Calculated properties

PET-MAD-S 1.6 (machine-learned potential) gives BiKSeTe in #160 an E$_{form}$ of -0.83 eV per atom.
DFT-PBEsol gives Cs2N3I in P4/mbm a static dielectric constant κ of 6.7.
DFT-r2SCAN gives MnMg$_3$N$_2$O in #123 a density of 3.734 g/cm3, an average nearest-neighbor distance ⟨d$_{NN}$⟩ of 1.981 Å, an a of 3.060 Å, a c lattice constant of 8.164 Å and a mean bond length between the Mn site and its 2 nearest neighbours of 1.847 Å.
DFT-r2SCAN gives YO2 in P42/mnm an average volume per atom of 15.7 A^3/atom. In the lab, YO2 (P21/c) shows a volume of 17.16 Å³/atom (diffraction).
DFT-HSE06 predicts that Al$_6$CoCu$_4$Fe in #38 has a near-Fermi-level density of states (DOS, window half-width ≈ 0.4 eV) of 0.273 states/eV per atom.
DFT-r2SCAN gives YLaO$_2$Te in #107 an average electron effective mass of 4.31 mₑ.
DFT-r2SCAN predicts that GaPtMg in #107 has a near-Fermi-level density of states (DOS, window half-width ≈ 0.2 eV) of 0.262 states/eV per atom, a Fermi velocity averaged over the Fermi surface of 8.773 10⁵ m/s, a Hill shear modulus of 40.57 GPa, a Young's modulus (Voigt–Reuss–Hill average) of 109.0 GPa, a C11 of 145.0 GPa and a C12 of 128.7 GPa.
optB88-vdW predicts that PtPdSi2 in P21/m (+3.6% biaxial strain in the (010) plane) has an average volume per atom of 15.9 A^3/atom.